Compound	Space group	Case	Theory	Remark	Result	measured
KF	Fm-3m	(001) surface, 5.4 Å film	TPSS	-	E_vac − E_CBM 0.71 eV	-
Ni3Co5Ge5Si3	Pm	-	DFT-PBE	-	mean Ni–neighbor distance (10 nearest neighbors) 2.548 Å; mean Co–neighbor distance (10 nearest neighbors) 2.546 Å	-
perovskite KMgF3	Pm-3m	Ga substituting for Mg, 1 in 8	DFT-PBEsol	-	energy of substitution 5.42 eV	-
rock-salt BaS	Fm-3m	neutral barium-site vacancy, supercell size: 32 atoms	DFT-r2SCAN	-	avg. 1NN radial relaxation around the defect (+ outward, − inward) 0.165 Å; greatest distance moved by any host atom 0.165 Å	-
CuCoAl2	P4/mmm	(110) surface plane, t_film = 4.0 Å	DFT-r2SCAN	-	computed bandgap energy 0.00 eV	-
Mo2S3Se	P-3m1	neutral Se interstitial, 36-atom cell	r2SCAN+D3(BJ)	-	computed electronic gap between occupied and empty levels 0.000 eV	-
B2 RhFe	Pm-3m	(110) surface plane, t_film = 12.8 Å	optB88-vdW	-	work function Φ 4.75 eV	-
Pt	-	(001) surface plane, t_film = 15.9 Å	DFT-r2SCAN	-	work function Φ 5.76 eV	Pt (Fm-3m): work function 5.36 eV (average over surfaces)
CuAgCl2	P3m1	(11-20) surface plane, t_film = 7.9 Å	DFT-HSE06	-	computed lowest direct band-gap energy E_dir 2.923 eV	-
rock-salt GeTe	Fm-3m	(100) surface, 18.0 Å film	DFT-PBE	doubtful: the cells may differ in a second way, such as a distortion that only some of them made, so their differences needn't come from the stated change	E_vac − E_CBM 3.76 eV	GeTe (R3m): electron affinity 4.2 eV (2e+20 carriers per cm³, from Al-Al2O3-GeTe junction, tunnelling)
Sn3SeTe2	C2/m	(010) surface plane, t_film = 6.6 Å	TPSS	-	work function Φ 4.14 eV	-
Sr3Ca	P63/mmc	-	DFT-r2SCAN	-	enthalpy of mixing ΔH_mix with respect to pure P63/mmc strontium and P63/mmc calcium 9.567 meV/atom	-
Cu5Ni2	C2/m	(001) surface plane, t_film = 14.9 Å	DFT (LDA)	-	work function Φ 5.01 eV	-
rhombohedral MoS2	-	two-dimensional structure, layer count 1	HSE06@PBE	doubtful: the step to a band edge, which was taken from another method's bands, may not hold here	VBM depth below vacuum 6.11 eV	MoS2 (2H monolayer, P63/mmc): ionisation energy 6.02 eV (monolayer, UPS)
ordered Sc0.6In0.4N	R-3m	aluminum on the indium site, substituted fraction x = 1/6	DFT-r2SCAN	-	energy of substitution -2.29 eV	-
Nb2HfC3	C2/m	-	DFT-PBE	-	E_f -0.76 eV per atom	-
ordered Si0.625Ge0.375	P-43m	-	DFT (LDA)	-	bulk modulus 89 GPa	-
Cu9Au2Pt	P-3m1	(0001) surface plane, t_film = 19.2 Å	DFT-PBE	doubtful	DOS near E_F (about ±0.2 eV) 0.343 states/eV per atom	-
B2NAs	Cm	(010) surface plane, t_film = 5.6 Å	DFT-PBE	-	average nearest-neighbour interatomic distance 1.606 Å; film thickness t from the outermost nuclear positions 4.932 Å; shortest nearest-neighbor distance 1.434 Å	-
GaIn3Se2S2	P3m1	neutral sulfur-site vacancy (next to 3 In), vs. pure elements, 32 atoms/cell	PBE+D3(BJ)	-	E_form 2.46 eV	-
SnTiS2Se2	C2/m	-	DFT-r2SCAN	doubtful: it includes the strain energy of another functional's geometry	E_f -0.84 eV per atom	-
zinc-blende AlP	F-43m	-	DFT-PBEsol	-	E_f -0.58 eV per atom	formation enthalpy -39.8 kcal/mol, or -0.863 eV/atom (298 K)
NiCoHfSi2	I-4m2	(100) surface plane, t_film = 5.5 Å	DFT-PBE	-	DOS near E_F (about ±0.2 eV) 0.981 states/eV per atom	-
wurtzite ZnSe	-	(10-10) surface plane, t_film = 7.0 Å	DFT-PBE	-	VBM depth below vacuum 5.72 eV	ZnSe (F-43m): ionisation energy 6.82 eV (vacuum-cleaved surface)
SiO2	Pna2_1	neutral oxygen-site vacancy (site 2 of 2), supercell of 24 atoms, under silicon-rich conditions	DFT-PBE	-	E_form 0.91 eV	-
FeNaO2	R-3m	(11-20) surface plane, t_film = 4.3 Å	RPBE	-	largest on-site spin moment 2.661 μB	-
Te2GeO6	P2_1/c	(010) surface plane, t_film = 10.3 Å	DFT-PBEsol	-	computed lowest direct band-gap energy E_dir 2.577 eV	-
Ta2PdS6	C2/m	sheet, 1 layer	DFT (LDA)	-	work function Φ 5.70 eV	-
Mn2SiGe	P21	(100) surface, 4.6 Å film	DFT (LDA)	-	net magnetization 1.09 μB/atom	-
marcasite FeTe2	-	(001) surface plane, t_film = 3.9 Å	vdW-DF-cx	doubtful	DOS near E_F (about ±0.2 eV) 1.028 states/eV per atom	-
Ba2PCl	R-3m	-	HSE06@PBE	-	computed lowest direct band-gap energy E_dir 1.696 eV	-
NiPtSi2	P4mm	-	DFT-PBEsol	-	DOS near E_F (about ±0.2 eV) 0.262 states/eV per atom; avg. Fermi velocity v_F 5.657 10⁵ m/s	-